Compound; Space group; System; Theory; Remark; Result; experiment
rutile-phase TiO2; -; (111) film at +3% biaxial strain, space group Cc, the ideal rutile cell's axes a ≤ b; PBEsol; not checked against measurements; "unit-cell dimension a 4.692 Å; b-axis length 4.692 Å; lattice parameter c 2.940 Å; formula-unit volume 32.33 Å³; largest absolute difference between a cell angle and 90° 1.8 °"; -
wurtzite Al0.67Sc0.33N with substitutional Zn on 18.8% of cations, charge-compensated by N vacancies on 6.25% of the N sublattice; -; no applied stress, one SQS realization with cell contents Al23Sc16Zn9N45; HSE06; not checked against measurements; "a-axis length 3.340 Å; lattice constant c 4.977 Å"; -
Y-doped zinc-blende Zn0.67Mg0.33O (4.17% of cation sites) with 2.08% compensating cation vacancies; -; no applied stress, one SQS realization with cell contents Zn29Mg16Y2O48; r²SCAN; not checked against measurements; a-axis length 4.573 Å; -
yttrium- and gadolinium-doped Pca2_1 HfO2 with the two dopants on 6.25% and 6.25% of the cation sites respectively and 3.12% of the O sites vacant for charge compensation; -; no applied stress, one SQS realization with cell contents Hf28Y2Gd2O62; PBEsol; not checked against measurements; "a-axis length 5.247 Å; b-axis lattice constant 5.058 Å; lattice constant c 5.109 Å"; -
(Sc, Nb) co-doped CaTiO3 perovskite (1 Sc and 1 Nb on Ti sites per 8 f.u.); -; lowest-energy configuration found, zero stress, space group P1, pseudocubic axes with a ≤ b ≤ c; r²SCAN+rVV10; not checked against measurements; "unit-cell dimension a 3.831 Å; b-axis length 3.843 Å; lattice parameter c 3.850 Å; formula-unit volume 56.67 Å³; average bond angle at anions shared by neighboring octahedra 152.4 °; largest absolute difference between a cell angle and 90° 1.2 °"; -
wurtzite AlN with Sr on 25% of the cation sites and Ti on 25% of the cation sites; -; stress-free, one quasi-random Al24Sr12Ti12N48 cell; HSE06; not checked against measurements; "a-axis length 3.374 Å; lattice constant c 5.235 Å"; -
wurtzite Al0.67Sc0.33N with Si on 4.17% of the cation sites and C on 4.17% of the anion sites; -; stress-free, one quasi-random Al30Sc16Si2C2N46 cell; r²SCAN; not checked against measurements; "a-axis length 3.267 Å; lattice constant c 4.995 Å"; -
wurtzite-type AlN with beryllium substituted on 8.33% and germanium on 8.33% of the cation sites; -; no applied stress, one SQS realization with cell contents Al40Be4Ge4N48; PBEsol; not checked against measurements; "a-axis length 3.095 Å; lattice constant c 4.960 Å"; -
La4RuCd; F-43m, cubic; -; r²SCAN; -; unit cell dimension a 14.211 Å; -
B2 ScRh; Pm-3m, cubic; -; r²SCAN; -; unit cell dimension a 3.210 Å; a = 3.206 Å (experimental lattice constant quoted from earlier work)
Gd-doped polar orthorhombic Hf0.5Zr0.5O2 (Pca2₁) with Gd on 6.25% of cation sites and charge-compensating vacancies on 1.56% of O sites; -; (001) epitaxial film, -1% biaxial strain, alloy modeled by one Hf15Zr15Gd2O63 SQS; r²SCAN; not checked against measurements; "a-axis length 5.231 Å; b-axis lattice constant 5.020 Å; lattice constant c 5.143 Å"; -
Y-doped layered hexagonal AlN (16.7% of cation sites, layers held flat); -; wz (0001) in-plane lattice, ε_∥ = +2%, 1 SQS, Al40Y8N48; PBEsol; not checked against measurements; "a-axis length 3.295 Å; lattice constant c 4.513 Å"; -